TiZrSi2 (Pmmm), at a pressure of 12 GPa
functional: r2SCAN
density of electronic states g(E) within roughly 0.2 eV on either side of the Fermi level: 0.430 states/eV per atom
⟨v_F⟩: 5.740 10⁵ m/s

Ni3Mn3AsP2 (P-62m)
functional: PBE
remark: not the ground state
theoretical band gap: 0.00 eV

Ge2S3Se, sheet
functional: MS2
remark: doubtful
conduction band minimum below the vacuum level: 5.50 eV

Pb6PAs3 (R-3m), +1.5% biaxial strain in the (0001) plane
functional: PBEsol
remark: doubtful: the k-mesh, or the interpolation on it, may be too coarse
Fermi-level density of states: 0.154 states/eV per atom

hcp Sc (P63/mmc), at a pressure of 3 GPa
functional: PBEsol
remark: without LO-TO splitting
ω_max(Γ): 254 cm⁻¹
experiment: Sc (P63/mmc) at ambient pressure: highest zone-centre phonon 230.5 cm⁻¹ (inelastic neutron scattering)

TaBiBa2O6 (R-3), (0001)-plane biaxial strain: +2%, cell clamped out of plane
functional: PBE
mean NN distance: 2.227 Å
minimum distance from Ta to its nearest neighbors: 2.030 Å
distance from Ta to its farthest first-shell neighbor: 2.030 Å

Al5PAs2Sb2 (Cm), +2.4% axial strain in the [001] direction
functional: PBE+D3(BJ)
theoretical direct band gap: 1.069 eV

K2NiF4-type ZrSr2O4, (001) in-plane biaxial strain of +2.4%
functional: rigid-ion Morse (force field)
energy relative to the unstrained structure: 16.06 meV/atom
average in-plane stress (σ_xx + σ_yy)/2 (tensile > 0): 6.361 GPa